Calculated properties

Within PBEsol, rhombohedral NdOF (R-3m) (-4.5% biaxial strain in the (0001) plane) is found to have an average volume per atom of 14 Å³/atom. Measurements on unstrained NdOF (R-3m) find a volume of 14.74 Å³/atom (diffraction). ordered Ti$_{0.8}$Zr$_{0.2}$S$_{0.4}$Se$_{1.6}$ (P$\bar{3}$m1) (at 6 GPa) was studied in PBE+D3(BJ), where its average volume per atom equals 19 Å³/atom. YAgOSe (R3m) (at 16 GPa) was studied in PBE, where its average volume per atom equals 16 Å³/atom. LaO$_{6}$RbZr$_{2}$ (Amm2) was studied in MACE-MPA-0 (machine-learned potential), where its average volume per atom equals 15 Å³/atom. t-O$_{2}$Zr (+1% uniaxial strain along [110]) was studied in PBEsol, where its average volume per atom equals 11 Å³/atom. Experiment gives unstrained O2Zr (P42/nmc) a volume of 11.16 Å³/atom (diffraction). O$_{10}$Ta$_{3}$V (Pm) was studied in PET-OMat-S (machine-learned potential), where its average volume per atom equals 14 Å³/atom. ordered CuIn$_{0.5}$Ga$_{0.5}$O$_{2}$ (C2/m) (+2% uniaxial strain along [001]) was studied in r2SCAN, where its average volume per atom equals 12 Å³/atom. Within PBE, rock salt CrN (Fm$\bar{3}$m) (-1% uniaxial strain along [111]) (remark: not the ground state) is found to have an average volume per atom of 9 Å³/atom. When unstrained CrN (Fm-3m) is measured, the volume is 8.92 Å³/atom (diffraction). ordered Ga$_{0.5}$Al$_{0.5}$As (R3m) (-1.6% biaxial strain in the (0001) plane) was studied in MACE-MPA-0 (machine-learned potential), where its average volume per atom equals 23 Å³/atom. Within revPBE, PtCu3 (Pm-3m) (at 5 GPa) is found to have an average volume per atom of 13 Å³/atom. Within LDA, LiO$_{8}$S$_{2}$Y (Amm2) (at 10 GPa) is found to have an average volume per atom of 10 Å³/atom. W2SSe3 (P3m1) was studied in PBE+D3(BJ), where its average volume per atom equals 19 Å³/atom. BaCaNb2O6 (P4/mmm) (-1.5% biaxial strain in the (001) plane) was studied in revPBE, where its average volume per atom equals 13 Å³/atom. ZrTiN2 (P4/mmm) (-1.5% uniaxial strain along [001]) was studied in PET-MAD-S 1.6 (machine-learned potential), where its average volume per atom equals 11 Å³/atom. Within PBE, antiperovskite Fe$_{3}$NRh is found to have an average volume per atom of 11 Å³/atom. O$_{5}$SnW (Pmn2$_{1}$) was studied in PET-OMat-S (machine-learned potential) (remark: doubtful), where its average volume per atom equals 15 Å³/atom. ordered Cd$_{0.2}$Hg$_{0.4}$Zn$_{0.4}$Te (Imm2) (+2.25% uniaxial strain along [100]) was studied in r2SCAN, where its average volume per atom equals 33 Å³/atom. cubic CsF$_{3}$Pb (Pm$\bar{3}$m) was studied in PBE, where its average volume per atom equals 24 Å³/atom. In the lab, CsF3Pb (Pm-3m) shows a volume of 21.77 Å³/atom (diffraction). Within MACE-MPA-0 (machine-learned potential), GdHgMgPt (F$\bar{4}$3m) is found to have an average volume per atom of 21 Å³/atom. Within PBE, GeSi3O8 (P3) is found to have an average volume per atom of 17 Å³/atom. beta-Ge$_{3}$N$_{4}$ (P6$_{3}$/m) was studied in SevenNet-0 (machine-learned potential), where its average volume per atom equals 13 Å³/atom. Within PBEsol, AgLu$_{2}$Tl (Fm$\bar{3}$m) (at 4.5 GPa) is found to have an average volume per atom of 22 Å³/atom. Cr$_{3}$FeO$_{6}$ (R3) (-3% biaxial strain in the (0001) plane) was studied in PBE, where its average volume per atom equals 10 Å³/atom. Within rev-vdW-DF2, Bi$_{2}$CdSb$_{2}$Te$_{7}$ (P3m1) is found to have an average volume per atom of 33 Å³/atom. Within SCAN, ordered AlAs$_{0.25}$Sb$_{0.75}$ (I$\bar{4}$2m) (-2.4% biaxial strain in the (001) plane) is found to have an average volume per atom of 27 Å³/atom. HfO$_{4}$Pb (P$\bar{4}$m2) (at 5 GPa) was studied in PBEsol, where its average volume per atom equals 12 Å³/atom. Within PBEsol, La$_{2}$O$_{6}$PbZr (P2$_{1}$/c) is found to have an average volume per atom of 16 Å³/atom. YAl2N3 (Cmc21) (+2% uniaxial strain along [010]) was studied in PBEsol, where its average volume per atom equals 12 Å³/atom. Within PBEsol, ordered Ga$_{0.125}$Al$_{0.875}$N (Pmm2) is found to have an average volume per atom of 11 Å³/atom. Within PBEsol, Al$_{5}$In$_{2}$ (I4/mmm) is found to have an average volume per atom of 19 Å³/atom. Within PBEsol, Si$_{5}$Sn$_{7}$ (P3m1) (+2.4% uniaxial strain along [11-20]) is found to have an average volume per atom of 28 Å³/atom. Within CHGNet 0.3.0 (machine-learned potential), EuTiO3 (I4/mcm) is found to have an average volume per atom of 12 Å³/atom. In the lab, EuTiO3 (Pm-3m) shows a volume of 11.91 Å³/atom (diffraction).